crystal	space group	case	expt.	functional	remark	result
WMoCo6	P-6m2	at 2.5 GPa	-	GGA-PBEsol	-	net moment 0.18 μB per atom
monoclinic ordered Mg0.5Cd0.5WO4	P2, #3	-	-	CHGNet 0.3.0 (machine-learned potential)	-	volume 12.4 Å³ per atom
Ge5HfN8	F-43m	-	-	SevenNet-0 (machine-learned potential)	without LO-TO splitting	top optical phonon 891 cm⁻¹
hexagonal KCaCO3F	P-6m2, #187	-2% (0001) biaxial strain	-	GGA-PBEsol	-	theoretical smallest direct gap 4.404 eV
monoclinic ordered SbP1.5As0.5Ga	Pm, #6	-	-	GGA-PBEsol	-	energy of formation 0.01 eV per atom
monoclinic YNbO4	P2/c, #13	-	YNbO4 (monoclinic fergusonite, C2/c): band gap = 4.56 eV (powder, 300 K, diffuse reflectance)	WC	-	theoretical band gap 3.25 eV
monoclinic Ni3Sn2Sb2	Cm, #8	+2% (001) biaxial strain	-	SevenNet-0 (machine-learned potential)	-	volume 18.7 Å³ per atom
trigonal Ge5Si	P3m1, #156	ε_biax = +2% in the (0001) plane, all other strains zero	-	GFN1-xTB (tight binding)	-	lowest optical phonon at the zone centre (negative if imaginary) 50.78 cm⁻¹
tetragonal RbWN2F	P4/mmm, #123	-	-	GGA-PBE	-	energy of formation -0.70 eV per atom
tetragonal Sm2TiAlO6	P4/mmm, #123	under 4.5 GPa pressure	-	MACE-MPA-0 (machine-learned potential)	-	volume 11.0 Å³ per atom
8H-ZnS	P63mc	-4.5% biaxial strain in the (0001) plane	unstrained ZnS (F-43m): highest zone-centre phonon = 276.9 cm⁻¹ (inelastic neutron scattering at room temperature)	GGA-PBEsol	without LO-TO splitting	top optical phonon 367 cm⁻¹
B2 AuLu	Pm-3m	-	a = 3.495 Å (CsCl type, 298 K)	GGA-PBEsol	-	mean distance to the nearest neighbour 3.004 Å; lattice constant a 3.469 Å; mean distance from the Lu site to its 8 nearest neighbours 3.004 Å
TiTa2NbRu4	Cmmm	at 4 GPa	-	PET-OMAD-S (machine-learned potential)	-	volume 14.9 Å³ per atom
β-GaN	-	ε_biax = +2.4% in the (001) plane, all other strains zero	unstrained GaN (zinc blende, F-43m): electronic permittivity = 5.35 (single crystal, 300 K)	PBE+D3(BJ)-ATM	doubtful	mean electronic relative permittivity 6.376
ScTi3C4	Cmmm	+3% biaxial strain in the (010) plane, other dimensions held	-	GFN1-xTB (tight binding)	-	energy relative to the unstrained cell 26.79 meV/atom; mean in-plane stress, positive in tension 13.06 GPa
monoclinic ordered NbMoSe2.5S0.5	Pm, #6	ε_biax = +2.4% in the (001) plane, all other strains zero	-	GFN1-xTB (tight binding)	-	density of states within about 0.2 eV of the Fermi level 0.525 states/eV per atom; energy relative to the unstrained cell 9.544 meV/atom; mean in-plane stress, positive in tension 2.993 GPa